1. delafossite CuInO2 [R-3m]: DFT (PBEsol) (remark: without LO-TO splitting) top zone-centre optical mode 655 1/cm [experiment: highest zone-centre phonon 678 cm⁻¹ (3-layer polytype, powder, Raman)]
2. cubic sodium sulfide: DFT (PBEsol) a 6.509 Å, volumetric mass density 1.879 g/cm3, mean distance to the closest neighbouring atom 2.819 Å, average distance from S to its 8 nearest neighbors 2.819 Å [experiment: a = 6.539 Å (antifluorite), density 1.86 g/cm³ (printed as specific gravity)]
3. antifluorite magnesium stannide: DFT (PBEsol) (remark: doubtful: differences from other cells or methods may come from unequal k-meshes, smearings or other settings) bulk modulus B0 44 GPa [experiment: bulk modulus 41 GPa]
4. rock-salt calcium sulfide: DFT (PBE) ΔHf -2.1 eV atom⁻¹ [experiment: formation enthalpy -473 kJ/mol (298 K)]
5. Cu4BrCl3 [P-43m]: DFT (PBE) average electron effective mass 0.19 mₑ
6. NiAs-type vanadium phosphide: PET-OMAD-S (machine-learned potential) C44 228.8 GPa, isotropic Poisson ratio (VRH) 0.209, polycrystalline longitudinal sound velocity 7.924 km s⁻¹, transverse sound velocity vt of the polycrystalline aggregate 4.806 km s⁻¹, ΘD (elastic) 674.8 K
7. NbMoAlC [#187]: DFT (PBEsol) ΔHf -0.4 eV atom⁻¹
8. rock-salt yttrium nitride [#225]: DFT (r2SCAN) volume per atom 15 Å3/atom [experiment: volume 14.65 Å³/atom (diffraction)]